DFT results

Task: estimate the PBE result for monoclinic Mg2Zn2Se3Te [Cm].
Answer: density ρ 4.213 g/cc, mean nearest-neighbor separation 2.540 Å, lattice parameter a 13.96 Å, lattice parameter b 4.237 Å, length of lattice vector c 7.355 Å and β angle of the conventional unit cell 99.70 degrees

Task: estimate the LDA result for tetragonal HfZr3S8 [P-4m2].
Answer: density ρ 5.024 g/cc, mean nearest-neighbor separation 2.516 Å, lattice parameter a 4.329 Å, length of lattice vector c 12.50 Å and mean radius of the first coordination shell around the sulfur site 2.914 Å

Task: estimate the PBEsol result for ZnGa6SiN8 [Pm].
Answer: density ρ 5.829 g/cc, mean nearest-neighbor separation 1.884 Å, lattice parameter a 5.505 Å, lattice parameter b 3.140 Å, length of lattice vector c 10.28 Å and β angle of the conventional unit cell 90.25 degrees

Q: What does rVV10 give for PdPtS4O10 [P-1]?
A: The density ρ is 4.157 g/cc, the mean nearest-neighbor separation is 1.620 Å, the lattice parameter a is 6.261 Å, the lattice parameter b is 6.474 Å, the length of lattice vector c is 6.600 Å and the average S-site bond length (3 nearest neighbors) is 1.595 Å.

Q: What does PBEsol give for monoclinic TaSbO5 [Pm]?
A: The density ρ is 6.607 g/cc, the mean nearest-neighbor separation is 1.919 Å, the lattice parameter a is 3.861 Å, the lattice parameter b is 3.827 Å, the length of lattice vector c is 6.752 Å and the β angle of the conventional unit cell is 105.4 degrees.

In the lab, ZrSiO4 (phase not stated) shows a density of 4.56 g/cm³ (tetragonal).
Task: estimate the r2SCAN result for monoclinic zirconium(IV) silicate (ZrSiO4) [P2].
Answer: density ρ 3.262 g/cc, mean nearest-neighbor separation 1.713 Å, lattice parameter a 5.886 Å, lattice parameter b 5.555 Å, length of lattice vector c 8.706 Å and β angle of the conventional unit cell 100.4 degrees

Task: estimate the PBE result for antiperovskite Sm3InN (+1.5% strain applied along the [001] axis).
Answer: density ρ 7.607 g/cc, mean nearest-neighbor separation 2.711 Å, shortest In–neighbor distance in the first coordination shell 3.529 Å, maximum first-shell In–neighbour separation r_max 3.562 Å and mean lateral strain ε_lat -0.353 %

Task: estimate the PBE result for tetragonal RhPtAl2 [P4/mmm].
Answer: density ρ 10.34 g/cc, mean nearest-neighbor separation 2.631 Å, lattice parameter a 3.120 Å, length of lattice vector c 5.807 Å and average Pt-site bond length (8 nearest neighbors) 2.662 Å

Q: What does r2SCAN give for trigonal CdZnTe2 [P3m1]?
A: The density ρ is 5.642 g/cc, the mean nearest-neighbor separation is 2.710 Å, the lattice parameter a is 4.466 Å, the length of lattice vector c is 22.13 Å and the average Te-site bond length (4 nearest neighbors) is 2.748 Å.

Q: What does PBEsol give for monoclinic In4As3Sb [Pc]?
A: The density ρ is 5.615 g/cc, the mean nearest-neighbor separation is 2.655 Å, the lattice parameter a is 7.586 Å, the lattice parameter b is 8.786 Å, the length of lattice vector c is 7.575 Å and the β angle of the conventional unit cell is 109.3 degrees.

Experimentally, SiC (phase not stated) has a density of 3.21 g/cm³ (pore-free).
Task: estimate the rev-vdW-DF2 result for hexagonal carborundum (SiC) [P-6m2] (starting prototype: WC).
Answer: density ρ 3.645 g/cc, mean nearest-neighbor separation 2.095 Å, lattice parameter a 2.860 Å, length of lattice vector c 2.579 Å and minimum pair distance r_min around Si sites 2.095 Å

In experiments on KCaCO3F (P-6m2), a = 5.097, c = 4.455 Å.
Task: estimate the PBE result for hexagonal KCaCO3F [P-6m2].
Answer: density ρ 2.522 g/cc, mean nearest-neighbor separation 1.788 Å, lattice parameter a 5.165 Å, length of lattice vector c 4.509 Å and average Ca-site bond length (8 nearest neighbors) 2.506 Å

Task: estimate the PBEsol result for AgC6 [P6/mmm] (remark: doubtful).
Answer: density ρ 3.194 g/cc and length of lattice vector c 5.983 Å

Task: estimate the PBEsol result for cubic Mn3RhN [Pm-3m] (ε_biax = +1.2% in the (001) plane) (remark: doubtful).
Answer: density ρ 9.030 g/cc, mean nearest-neighbor separation 2.012 Å, shortest Mn–neighbor distance in the first coordination shell 1.842 Å, maximum first-shell Mn–neighbour separation r_max 1.875 Å and ε_⊥ (normal to the (001) plane) -0.598 %

Experimentally, Y2Zn17 (R-3m) has a = 8.971, c = 13.139 Å (single crystal, single-crystal diffraction).
Task: estimate the PBE result for rhombohedral Y2Zn17 [R-3m].
Answer: density ρ 6.988 g/cc, mean nearest-neighbor separation 2.629 Å, lattice parameter a 8.984 Å, length of lattice vector c 13.15 Å and average Y-site bond length (19 nearest neighbors) 3.283 Å

Q: What does LDA give for orthorhombic HgSb [Pbca]?
A: The density ρ is 9.564 g/cc, the mean nearest-neighbor separation is 2.751 Å, the lattice parameter a is 6.581 Å, the lattice parameter b is 8.102 Å, the length of lattice vector c is 8.397 Å and the average Hg-site bond length (5 nearest neighbors) is 2.966 Å.